Simulation summary

Within HSE06, Ge3Sn in P-3m1 (remark: doubtful: the step to a band edge, which was taken from another method's bands, may not hold here) is found to have a calculated band gap Eg of 0.0 eV.

Within GGA-PBE, a sheet of Bi4SeTe5 (-1% uniaxial strain along a shortest lattice vector) (remark: doubtful) is found to have a mh* (harmonic average over directions) of 0.495 m_e.

LiAgH2O2 in Pma2 was studied in PW91, where its atomic volume equals 10 Å^3/atom.

Within PET-OMAD-S (machine-learned potential), Cs3LuCl3Br3 in R3m (at 1.5 GPa) is found to have an atomic volume of 37 Å^3/atom.

Within rigid-ion Morse (force field), Ba2TiSnO6 in #25 ((001) plane strained biaxially by -1%) (remark: doubtful) is found to have an atomic volume of 13 Å^3/atom.

ScGaMgO4 in R3m was studied in GGA-PBEsol, where its electron band mass equals 0.41 m_e.

ordered VSn0.5Ge0.5 in #47 was studied in WC, where its calculated band gap Eg equals 0.0 eV.

hcp In in P63/mmc was studied in GGA-PBEsol (remark: doubtful: the k-mesh, or the interpolation on it, may be too coarse), where its density of states N(E) averaged over approximately EF ± 0.2 eV equals 0.475 states/eV per atom and its ⟨vF⟩ equals 12.80 10⁵ m/s.

VNbO4 in #119 was studied in r²SCAN, where its density of states N(E) averaged over approximately EF ± 0.2 eV equals 0.246 states/eV per atom, its spin polarization near the Fermi level equals 82.20 % and its largest atomic spin magnetic moment equals 1.805 μB.

Experimentally, Te (P3121) has a bulk modulus of 23 GPa (298 K). tellurium (Te) in #221 was studied in PBE+D3(BJ), where its bulk modulus B equals 58 GPa.

rocksalt zirconium nitride in #225 ((001) plane strained biaxially by +3%) was studied in SCAN, where its density of states N(E) averaged over approximately EF ± 0.2 eV equals 0.333 states/eV per atom, its ⟨vF⟩ equals 10.05 10⁵ m/s, its E_strain equals 38.60 meV per atom and its average in-plane stress (σxx + σyy)/2 (tensile > 0) equals 15.47 GPa.

ordered Mg0.25Zn0.75O in #8 was studied in GGA-PBE, where its length of lattice vector a equals 21.79 Å, its cell length b equals 3.291 Å, its c-axis length equals 5.676 Å, its D_calc equals 4.804 g cm⁻³, its nearest-neighbor distance averaged over all atoms equals 1.993 Å and its lattice parameter β (conventional cell) equals 105.0 °.

Within GFN1-xTB (tight binding), GeSi2 in #156 (-3% strain along [0001], no Poisson relaxation) is found to have a lowest zone-center optical phonon frequency (negative if imaginary) of 58.18 cm⁻¹.

Within GGA-PBEsol, Co3Ge2 in #187 (uniaxial strain ∥ [0001]: +1.5%) is found to have an average lateral strain of -0.325 %.

A 2D slab of BiSbSe3 was studied in SCAN (remark: doubtful: it includes the strain energy of another functional's geometry), where its enthalpy of formation equals -0.3 eV per atom.

Within GGA-PBEsol, AgNa4Cl5 in #71 ((001) plane strained biaxially by -4.5%) is found to have an E_strain of 16.08 meV per atom and an average in-plane stress (σxx + σyy)/2 (tensile > 0) of -2.636 GPa.

Within r²SCAN+D3(BJ), ordered Al0.25Ga0.75Te0.375Se0.375S0.25 in #6 is found to have a shortest Se nearest-neighbour distance of 2.463 Å and a largest Se–ligand distance in the first coordination shell of 2.531 Å.

GaAlNP in #26 ((001) plane strained biaxially by -0.75%) was studied in GGA-PBEsol, where its E_strain equals 1.419 meV per atom and its average in-plane stress (σxx + σyy)/2 (tensile > 0) equals -1.966 GPa.

Within LDA, hexagonal close-packed cadmium is found to have a density of states N(E) averaged over approximately EF ± 0.2 eV of 0.270 states/eV per atom, a ⟨vF⟩ of 12.65 10⁵ m/s, a Drude plasma energy ħω_p averaged over directions of 7.749 eV, an in-plane Drude plasma frequency of 7.673 eV, an intraband plasma frequency ωp (E ∥ c) of 7.900 eV and a ρ0λ averaged over transport directions of 12.02 10⁻¹⁶ Ω m².

Within SevenNet-l3i5 (machine-learned potential), ordered Ta0.5Nb0.5As0.5P0.5 in #8 (uniaxial strain ∥ [010]: +1.2%) is found to have an atomic volume of 17 Å^3/atom.

WMoO6 in P4/nmm was studied in LAK (remark: doubtful: the gap is so narrow that the bands may be inverted), where its electron band mass equals 0.25 m_e.

Mn2Os2O9 in #43 was studied in PBE+U, where its largest atomic spin magnetic moment equals 4.480 μB.

In experiments on HfSiSe (P4/nmm), the volume is 18.27 Å³/atom (diffraction). Within PBE+D3(BJ), HfSiSe in P4/nmm is found to have an atomic volume of 18 Å^3/atom.

Si4GeC3 in #215 ((001) plane strained biaxially by +2%) was studied in GGA-PBEsol, where its D_calc equals 3.533 g cm⁻³, its nearest-neighbor distance averaged over all atoms equals 2.008 Å, its shortest Si nearest-neighbour distance equals 1.974 Å, its largest Si–ligand distance in the first coordination shell equals 2.226 Å and its lattice strain perpendicular to the (001) planes equals -1.609 %.